{"compound": "BaAl2Si2", "space_group": "Pnma, orthorhombic", "method": "PET-OMAD-S (machine-learned potential)", "volume [Å³ per atom]": 23, "experiment": "volume 23.16 Å³/atom (298 K, diffraction)"}
{"compound": "Pb2BiTaO6", "space_group": "Pmm2", "method": "DFT-r2SCAN", "effective mass of electrons [m0]": 0.56}
{"compound": "B20 RuSi", "method": "DFT-PBEsol", "calculated band gap [eV]": 0.2, "experiment": "band gap 0.26 eV (electrical transport)"}
{"compound": "Hf2TiMoSi4", "space_group": "Pmmm, orthorhombic", "system": "at 8 GPa", "method": "DFT (LDA)", "calculated band gap [eV]": 0.0}